Simulation summary

According to HSE06 hybrid DFT, BaGaBO4 (Pnma) (at the lattice parameters of PbGaBO4) has a calculated band gap of 5.2 eV. At the HSE06+D3 level, C10H10O4Te2 (P-1) (pressurized to 1.5 GPa) shows a volume of 10 Å³ per atom. Experimentally, PbSb2O6 (P-31m) has a volume of 14.49 Å³/atom (diffraction). According to MACE-MPA-0 (machine-learned potential), rosiaite-type lead metaantimonate has a volume of 15 Å³ per atom. At the HSE06 hybrid DFT level, L21 GdAg2In (shear strain of +2.25% between the [110] and [001] directions) shows a calculated band gap of 0.0 eV. According to DFT-LDA, CsRbAg6Te4 (C2/m) (+1.6% uniaxial strain along [001], other dimensions held) has a calculated smallest direct gap of 2.136 eV. According to rev-vdW-DF2, NbMo2S3Se3 (P3m1) (-0.5% uniaxial strain parallel to [1-100]) has a density of states within about 0.2 eV of the Fermi level of 0.316 states/eV per atom, an energy relative to the unstrained cell of 0.287 meV/atom and a uniaxial stress, positive in tension of -0.837 GPa. According to optB88-vdW, HfTa2AlC4 (P1) (ordered, space group P1, 50% unlike pairs) (remark: doubtful: it includes the strain energy of another functional's geometry) has an energy relative to the C2/m order of -1.665 meV/atom. At the TM level, Rh5Al3 (Cmmm) (remark: doubtful: it includes the strain energy of another functional's geometry) shows a formation energy of -0.7 eV per atom. At the r2SCAN meta-GGA level, Y2GaAl4Si (Amm2) (biaxially strained by +1.5% in the (001) plane) shows a volume of 19 Å³ per atom. At the DFT (PBEsol) level, cobalt(II) sulfide (P63/mmc) shows a density of states within about 0.4 eV of the Fermi level of 0.942 states/eV per atom. At the DFT (PBEsol) level, Tl2Cu2TiSe4 (C2/m) shows a formation energy of -0.6 eV per atom. According to HSE06+BSE, Mg2SnSiN4 (I-42m) has a refractive index at 589 nm with excitons of 2.319. According to HSE06+BSE, tin(IV) fluoride (I-43m) has a binding energy of the lowest direct exciton of 1.441 eV, an energy of the lowest bright exciton of 4.117 eV and a refractive index at 589 nm with excitons of 1.598. According to DFT-LDA, Li2ZnTi3O8 (P213) (biaxially strained by +1.6% in the (001) plane) has a calculated smallest direct gap of 3.097 eV. At the PBEsol+D3(BJ) level, SnSiGe2 (Pmc21) shows a formation energy of 0.1 eV per atom. According to DFT (PBEsol), RhSn2 (I4/mcm) (+2% biaxial strain in the (001) plane, other dimensions held) (remark: doubtful) has an energy relative to the unstrained cell of 12.93 meV/atom.